{"formula": "TiAg3", "sg": "No. 59", "xc": "DFT-r2SCAN", "formation energy per atom [eV atom⁻¹]": 0.08}
{"formula": "Dy2O2(CN2)", "sg": "No. 164", "xc": "DFT-HSE06", "remark": "4f levels left out", "calculated minimum direct band gap [eV]": 5.21, "calculated Eg^SOC [eV]": 5.18}
{"formula": "(112) LaSnBi surface", "sg": "No. 129", "xc": "r2SCAN+rVV10", "surface energy per unit area [J m-2]": 0.68}
{"formula": "Na3Ga3Te2O12 garnet", "xc": "DFT-r2SCAN", "magnetic moment [Bohr magnetons per atom]": 0.00}
{"formula": "NaMgF3", "sg": "Pnma", "xc": "a hybrid's calculation of manganese's light (HSE06 ΔSCF on r2SCAN+U's structure, scaled to measurement)", "emission energy Eem of Mn²⁺ [eV]": 2.078}
{"formula": "(11-20) MnCoGa surface", "sg": "No. 156", "case": "slab: large", "xc": "RPBE", "RPBE-calculated hydrogen adsorption energy ΔE_H* [eV]": -0.50, "CH3 adsorption energy using the revised PBE functional of Hammer, Hansen and Nørskov [eV]": 0.73, "energy of adsorption of H minus that of CH3 using the Hammer–Hansen–Nørskov revised PBE (RPBE) functional [eV]": -1.23}
{"formula": "(311) half-Heusler TiPdSn surface", "xc": "DFT-r2SCAN", "remark": "may be polar", "surface energy per unit area [J m-2]": 1.66}
{"formula": "Sn7WO16", "sg": "No. 71", "xc": "DFT-PBEsol", "formation energy per atom [eV atom⁻¹]": -1.74}
{"formula": "(116) TiIr3Al2 surface", "sg": "No. 123", "xc": "DFT-r2SCAN", "surface energy per unit area [J m-2]": 2.52}
{"formula": "rutile-type FeF2", "expt.": "bulk modulus = 100 GPa", "xc": "r2SCAN+U", "bulk elastic modulus [GPa]": 108}
{"formula": "Rh2O3(II)-type Al2O3", "expt.": "Al2O3 (α (corundum), R-3c): band gap = 9.0 eV (approximate value)", "xc": "DFT-HSE06", "calculated minimum direct band gap [eV]": 7.50}
{"formula": "YSbSe3", "sg": "No. 11", "case": "anion: Se", "xc": "r2SCAN+rVV10", "hydrolysis energy (forming H2Se) [eV per H₂O]": -0.47}